{"formula": "SnCa3", "sg": "Pm-3m", "xc": "DFT-PBEsol", "remark": "without LO-TO splitting", "ω_max(Γ) [1/cm]": 222}
{"formula": "Ag2Pt5Pd", "sg": "Immm", "case": "+0.8% uniaxial strain along [001]", "xc": "DFT (r2SCAN)", "calculated band gap [eV]": 0.00}
{"formula": "InAgGeSe4", "sg": "I-4", "xc": "DFT (LDA)", "atomic volume [A^3/atom]": 24.7}
{"formula": "Ta2W2Mo", "sg": "I4mm", "case": "+2% uniaxial strain along [100]", "xc": "SevenNet-l3i5 (machine-learned potential)", "lowest ω_opt(Γ) (< 0 if imaginary) [1/cm]": 82.23}
{"formula": "LaMoN3", "sg": "Ama2", "case": "on the lattice of YMoN3", "xc": "DFT (r2SCAN)", "calculated band gap [eV]": 1.37}
{"formula": "CoRuV6", "sg": "Pm-3", "xc": "DFT-PBEsol", "incompressibility [GPa]": 235}
{"formula": "Ru2C", "sg": "Pnnm", "xc": "r2SCAN+SOC", "D(E) averaged from about 0.4 eV below to about 0.4 eV above EF [states/eV per atom]": 0.916}
{"formula": "BaSi2", "sg": "P6/mmm", "xc": "MS0", "D(E) averaged from about 0.2 eV below to about 0.2 eV above EF [states/eV per atom]": 0.507, "average vF [10⁵ m/s]": 6.090, "total energy with respect to the P-3m1 structure [meV/atom]": 82.68}
{"formula": "CaLaSi4", "sg": "P6/mmm", "xc": "rSCAN", "D(E) averaged from about 0.2 eV below to about 0.2 eV above EF [states/eV per atom]": 0.485}
{"formula": "La3SbBi2", "sg": "P-3m1", "xc": "MACE-MPA-0 (machine-learned potential)", "VRH shear modulus G [GPa]": 30.61, "Young's modulus E in the Hill approximation [GPa]": 75.76, "C11 [GPa]": 87.92, "C12 [GPa]": 25.16, "C13 [GPa]": 33.43, "C33 [GPa]": 73.29}
{"formula": "ordered Mo0.5W0.5Se3", "sg": "C2/m", "xc": "PET-OMAD-S (machine-learned potential)", "formation energy [eV per atom]": -0.21}
{"formula": "TaY3S7", "sg": "Cmcm", "xc": "DFT-PBEsol", "remark": "doubtful", "directionally averaged hole effective mass (harmonic mean) [m0]": 0.571}
{"formula": "ZnAu2Y2", "sg": "Cmmm", "xc": "rev-vdW-DF2", "atomic volume [A^3/atom]": 22.2}
{"formula": "ordered Mg0.25Hg0.75S0.75Te0.25", "sg": "Pmn21", "xc": "DFT-PBEsol", "VRH shear modulus G [GPa]": 14.69, "Young's modulus E in the Hill approximation [GPa]": 40.31, "Poisson's ratio (Voigt–Reuss–Hill average)": 0.372, "longitudinal wave speed cL in a polycrystal [km/s]": 3.308, "S-wave velocity of the polycrystalline material [km/s]": 1.492}
{"formula": "CuO", "sg": "P42/mmc", "case": "-0.8% uniaxial strain along [100]", "experimental value": "unstrained CuO (tenorite, C2/c): density = 6.4 g/cm³", "xc": "DFT (r2SCAN)", "c-axis length [Å]": 5.134, "mass density [g/cm³]": 6.178, "average distance from each atom to its closest neighbor [Å]": 1.929, "shortest Cu nearest-neighbour distance [Å]": 1.928, "longest Cu bond length in the first coordination shell [Å]": 1.935, "mean ε_trans [%]": 0.201}
{"formula": "Mo4ZrNb", "sg": "F-43m", "xc": "DFT (r2SCAN)", "atomic volume [A^3/atom]": 17.7}
{"formula": "CdCs2Cl2Br2", "sg": "I4/mmm", "xc": "DFT-PBEsol", "atomic volume [A^3/atom]": 34.6}
{"formula": "ZnRbAs", "sg": "P63/mmc", "xc": "vdW-DF-cx", "calculated band gap [eV]": 0.38}
{"formula": "Cr3NbC4", "sg": "Pm-3m", "xc": "hybrid DFT (HSE06)", "formation energy [eV per atom]": 0.07}
{"formula": "V3C2", "sg": "R-3c", "xc": "DFT (r2SCAN)", "room-temperature resistivity [uOhm cm]": 57.8}
{"formula": "Al2InZnSr", "sg": "Imm2", "xc": "hybrid DFT (HSE06)", "formation energy [eV per atom]": -0.30}
{"formula": "Y2Ge2O7", "sg": "P21/m", "experimental value": "Y2Ge2O7 (P41212): volume = 13.02 Å³/atom (diffraction)", "xc": "DFT-PBEsol", "atomic volume [A^3/atom]": 13.6}
{"formula": "ordered Ba0.5Sr0.5Te", "sg": "R3m", "xc": "sX-LDA", "calculated lowest direct bandgap [eV]": 2.514}
{"formula": "Hg4ZnS2Te3", "sg": "R3m", "xc": "r2SCAN+rVV10", "atomic volume [A^3/atom]": 29.6}